Calculated properties

When hexagonal titanium diboride is calculated with PW91, the density of states within about 0.2 eV of the Fermi level is 0.128 states/eV per atom.

In experiments on K (Im-3m), the volume is 72.23 Å³/atom (78 K, diffraction). When bcc elemental potassium is calculated with AM05, the volume is 63.8 Å³ per atom.

We ran PBE+D3(BJ) on In$_2$Ga$_2$S$_3$Se (P3m1, #156) (biaxially strained by +0.5% in the (0001) plane) and found that its computed smallest direct gap is 0.766 eV.

Measurements on WSe2 (P63/mmc) at ambient pressure find a volume of 20.26 Å³/atom (diffraction). When 2H-tungsten(IV) selenide (P6$_3$/mmc, #194) (under an applied pressure of 2 GPa) is calculated with DFT-LDA, the volume is 19.0 Å³ per atom.

We ran DFT-LDA on sodium ferrate(V) (Pmn2$_1$, #31) (biaxially strained by +1.6% in the (001) plane) and found that its longest distance from O to its first shell of neighbours is 1.736 Å and its strain normal to the (001) plane is -1.275 %.

When CsAu$_3$S$_2$ (P-3m1, #164) is calculated with r2SCAN meta-GGA, the hole mass (harmonic mean over directions) is 0.585 m_e.

When Sn3GeSi2N8 (Pm) (at 6 GPa) is calculated with HSE06@PBE (remark: doubtful: the cell may not be fully relaxed), the computed band gap is 2.66 eV.

When TiWC$_2$ (P4/mmm, #123) is calculated with DFT (PBE), the density of states within about 0.2 eV of the Fermi level is 0.380 states/eV per atom, the mean Fermi velocity is 6.948 10⁵ m/s, the shear modulus (Hill average) is 218.8 GPa, the Young's modulus (Hill average) is 533.8 GPa, the elastic constant C11 is 595.4 GPa and the elastic constant C12 is 230.3 GPa.

When Gd$_2$AsO$_2$ (I4/mmm, #139) is calculated with MACE-MPA-0 (machine-learned potential), the shear modulus (Hill average) is 13.76 GPa, the Young's modulus (Hill average) is 39.17 GPa, the elastic constant C11 is 146.8 GPa, the elastic constant C12 is 69.12 GPa, the elastic constant C13 is 51.46 GPa and the elastic constant C33 is 132.9 GPa.

Experiment gives Zn0.6Mg0.4O (alloy, wurtzite, P63mc) an optical gap of 4.35 eV (film, 298 K, approximate, excitonic absorption edge, barrier layers, optical transmittance). We ran DFT (PBE) on Mg$_2$Zn$_3$O$_5$ (Cm, #8) (biaxially strained by -0.5% in the (001) plane) and found that its computed smallest direct gap is 1.518 eV.

When Sn$_2$NCl (P-4m2, #115) is calculated with DFT-LDA (remark: without LO-TO splitting), the top optical phonon is 449 cm⁻¹.

We ran LAK on In$_2$PSb (R3m, #160) and found that its volume is 31.8 Å³ per atom.

When InB$_6$As$_7$ (Fmm2, #42) is calculated with PBE+D3(BJ), the density is 4.399 g/cm³, the mean distance to the nearest neighbour is 1.985 Å, the lattice constant a is 7.118 Å, the lattice constant b is 24.79 Å, the lattice constant c is 6.024 Å and the mean distance from the As site to its first shell of neighbours is 1.968 Å.

We ran PET-MAD-S 1.6 (machine-learned potential) on CdZn$_2$S$_2$Se (Imm2, #44) and found that its volume is 22.3 Å³ per atom.

When a two-dimensional crystal of PtSSe is calculated with GFN1-xTB (tight binding), the mean in-plane Young's modulus of the sheet is 47.16 N/m.

We ran MACE-MPA-0 (machine-learned potential) on CdZn2O3 (P63mc) and found that its volume is 13.8 Å³ per atom.

When Mg2SnGeO6 (R3) (+0.5% biaxial strain in the (0001) plane) is calculated with MACE-MPA-0 (machine-learned potential), the energy relative to the unstrained cell is 0.626 meV/atom and the mean in-plane stress, positive in tension is 1.829 GPa.

We ran SevenNet-l3i5 (machine-learned potential) on MnFe2Pt4Ni5 (Pmm2) and found that its energy of formation is -0.18 eV per atom.

When Al$_2$PSb (R3m, #160) (biaxially strained by -1% in the (0001) plane) is calculated with HSE06 hybrid DFT, the computed band gap is 1.13 eV.

We ran PET-MAD-S 1.6 (machine-learned potential) on LaSc$_2$S$_4$Cl (P4/mmm, #123) and found that its bulk modulus is 56 GPa.

We ran rev-vdW-DF2 on K4BiSbO5 (Amm2) and found that its volume is 21.7 Å³ per atom.

We ran DFT-LDA on CaMnSO$_2$ (P4/mmm, #123) (under an applied pressure of 2 GPa) and found that its volume is 12.5 Å³ per atom.

We ran DFT (PBE) on InYAl2N4 (Pm) and found that its mean distance from the Y site to its 4 nearest neighbours is 2.242 Å.

When a two-dimensional crystal of TaNbMo$_2$Se$_8$ is calculated with DFT-LDA, the density of states within about 0.2 eV of the Fermi level is 0.607 states/eV per atom.

When ZrMoCo$_6$ (Pmm2, #25) is calculated with SevenNet-l3i5 (machine-learned potential), the volume is 12.5 Å³ per atom.

When Cu$_2$NiSn (F-43m, #216) is calculated with DFT (PBE), the density of states within about 0.2 eV of the Fermi level is 0.400 states/eV per atom and the mean Fermi velocity is 8.150 10⁵ m/s.

When Ca$_2$ZnO$_2$Cl$_2$ (I4/mmm, #139) (under an applied pressure of 5 GPa) is calculated with PBEsol+D3, the hole mass (harmonic mean over directions) is 0.683 m_e.

When NbPBr (P-6m2, #187) is calculated with DFT-LDA (remark: doubtful), the density of states within about 0.2 eV of the Fermi level is 0.390 states/eV per atom.

When CrVSe$_2$Te$_2$ (P-6m2, #187) is calculated with DFT (PBE), the net moment is 0.36 μB per atom.

When YGa2AlN4 (Pm) (+1.6% uniaxial strain along [100], other dimensions held) is calculated with PET-OMat-S (machine-learned potential), the energy relative to the unstrained cell is 2.327 meV/atom and the uniaxial stress, positive in tension is 3.657 GPa.

When AlB$_7$N$_6$Sb$_2$ (Pm, #6) is calculated with PBEsol+D3(BJ), the density of states within about 0.4 eV of the Fermi level is 0.135 states/eV per atom.

When In2Ga3AlP6 (Cm) (-1.5% uniaxial strain along [010]) is calculated with DFT (PBEsol), the volume is 21.6 Å³ per atom.